Simulation summary

crystal; symmetry; case; functional; remark; result; experiment
Mg30CdZnO32; P4/mmm, no. 123; -; DFT-r2SCAN; -; volume 9.4 Å³/atom; -
MoRu2; C2/m; (20-1) surface; the study of adsorption in the RPA (on RPBE's orbitals and structures); -; energy of CO on one atom less that at its best other site, in the RPA -0.15 eV; -
HoIrSn; P-62m; -; DFT-r2SCAN; -; "shear modulus 47 GPa; Young's modulus 125 GPa"; -
NaSn3Se6; C2/m; -; DFT-r2SCAN; -; "density 4.96 g/cm³; energy above competing phases 12 meV/atom; cohesive energy 3.17 eV/atom; states at Fermi level 0.24 per eV per atom"; -
KErW2O8; C2/c; -; DD-r²SCANH; 4f levels left out; calculated band gap 6.05 eV; -
CaRh2Ge2; I4/mmm, no. 139; (105) facet; DFT-r2SCAN; -; work function 3.50 eV; -
Hf3Cu4Si4; Immm, no. 71; -; DFT-r2SCAN; -; volume 14.5 Å³/atom; -
Sr3Al2O6; R-3, no. 148; -; an estimate of Ce³⁺'s light (PBEsol ΔSCF and a learned potential's force constants, scaled to measurement); -; estimated energy of Ce³⁺'s 5d-4f emission 2.77 eV; -
Mg2PtSn; P63/mmc, no. 194; -; DFT-r2SCAN; -; net magnetic moment 0.00 μB/atom; -
ScCuSi; P-62m, no. 189; (11-20) facet; DFT-r2SCAN; -; surface energy 1.86 J/m2; -
Er3NiSn2; Pnma, no. 62; -; r²SCAN+rVV10; "4f moments left out; the magnetic order is undecided"; "largest atomic moment 0.05 μB; magnetisation 0.04 T; size of the spin polarisation at Fermi level 16 %"; -
AlTeI; P21/c, no. 14; -; DFT-HSE06; -; formation energy -0.70 eV/atom; -
low-temperature V3O5; -; -; r²SCAN+U+rVV10; -; formation energy -2.53 eV/atom; formation enthalpy = -1933 kJ/mol (298 K)
Zn2WO4; C2/c, no. 15; substitutional copper on the zinc site; the study of a defect (r²SCAN, against HSE06's band edges); -; "defect's formation energy in mid-gap, under the growth that favours it 0.97 eV; defect's formation energy in mid-gap on its cheapest site, under the growth that favours it 0.97 eV"; -
GdMoB4; Pbam; (041) surface; DFT-r2SCAN; -; surface energy 2.48 J/m2; -
β-NiC2O4; -; -; r²SCAN+U; -; bulk modulus 69 GPa; -